Simulation summary

| compound | space group | system | method | mean atomic volume [Å3/atom] | observed |
|---|---|---|---|---|---|
| Pt5Al | P-62m | - | r2SCAN-L | 15.4 | - |
| Cd2GeSiAsP3 | P1, No. 1 | - | PET-OMAD-S (machine-learned potential) | 22.2 | - |
| Cd2Zn3S3Se2 | Imm2 | +3% biaxial strain in the (010) plane | optB88-vdW | 24.5 | - |
| CaZnC2N4 | R-3m | 1 + 1 superlattice | PET-OMat-S (machine-learned potential) | 12.9 | - |
| Pb3SnSTe3 | Pmm2, No. 25 | - | N12 | 32.1 | - |
| In2AlGaSbAs3 | Cm | - | PBEsol | 26.8 | - |
| RhIrZrMg | F-43m, No. 216 | - | PBEsol | 15.9 | - |
| In2Mn3VC2 | P3m1, No. 156 | - | optPBE-vdW | 13.2 | - |
| La4Se3SAt4 | Cm | - | LDA | 36.4 | - |
| CdZnC2N4 | R-3m, No. 166 | 2 + 2 superlattice | PBEsol | 11.8 | - |
| GaInAl2N4 | Amm2, No. 38 | - | r2SCAN+D3(BJ)-ATM | 11.8 | - |
| zinc-blende BP | F-43m | - | PBEsol | 11.5 | volume 11.68 Å³/atom (diffraction) |
| Al2Ga3InP6 | Pmm2, No. 25 | - | PET-OMAD-S (machine-learned potential) | 21.0 | - |
| V4WCr | P4/mmm | - | MS1 | 13.3 | - |
| MoTi3Si2 | Fmm2, No. 42 | - | MACE-MPA-0 (machine-learned potential) | 15.0 | - |
| SrLaZn2Si2 | P-3m1 | - | optB88-vdW | 23.4 | - |